Simulation summary

Task: estimate the DFT-LDA result for Ti3NiSi4 (No. 6).
Answer: volume 14 Å³ per atom

Task: estimate the DFT (PBEsol) result for LaIrP (I41md) (-2.25% biaxial strain in the (110) plane).
Answer: volume 20 Å³ per atom

Task: estimate the DFT-LDA result for ordered Ba0.5Sr0.5F2 (No. 129) (under biaxial strain of -0.5% in the (001) plane).
Answer: volume 17 Å³ per atom

Task: estimate the PET-OMat-S (machine-learned potential) result for TiWCo4 (F-43m).
Answer: volume 12 Å³ per atom

Task: estimate the DFT (PBE) result for Cs2TlBiBr6 (No. 225) (under biaxial strain of -0.75% in the (001) plane).
Answer: volume 44 Å³ per atom

Q: What does PET-OMat-S (machine-learned potential) give for Co2Si (dicobalt silicide) (No. 194) (at a pressure of 16 GPa)?
A: The volume is 10 Å³ per atom.
As measured, Co2Si (Pnma) at ambient pressure has a volume of 10.89 Å³/atom (diffraction).

Task: estimate the PET-OMat-S (machine-learned potential) result for WMoN2 (P-3m1) (-4.5% uniaxial strain along [1-100]).
Answer: volume 10 Å³ per atom

Task: estimate the WC result for SrLaGaO4 (strontium lanthanum gallate) (No. 107) (uniaxial [110] strain of +2%).
Answer: volume 13 Å³ per atom

Task: estimate the PET-MAD-S 1.6 (machine-learned potential) result for SrSnSe2 (No. 74).
Answer: volume 29 Å³ per atom

Q: What does DFT (PBEsol) give for ordered Zr0.25Hf0.75Si (No. 36) (Cmc21 atomic arrangement with 40% mixed pairs)?
A: The volume is 17 Å³ per atom.

Q: What does PW91 give for MgZn2O3 (P63mc)?
A: The volume is 12 Å³ per atom.

Q: What does rigid-ion Morse (force field) give for TiO2 (titanium dioxide) (No. 154)?
A: The volume is 19 Å³ per atom.
Experiment gives TiO2 (P42/mnm) a volume of 10.41 Å³/atom (diffraction).

Task: estimate the PET-OMAD-S (machine-learned potential) result for ordered YSc1.5Al0.5N3 (No. 8).
Answer: volume 12 Å³ per atom

Task: estimate the rev-vdW-DF2 result for MoPtS4 (No. 187).
Answer: volume 19 Å³ per atom

Q: What does DFT (PBEsol) give for Fe2Co3Ga (No. 123) (under biaxial strain of +3% in the (100) plane)?
A: The volume is 11 Å³ per atom.

Q: What does DFT (PBEsol) give for GeSiO4 (Cmmm) (+3% uniaxial strain along [010])?
A: The volume is 9 Å³ per atom.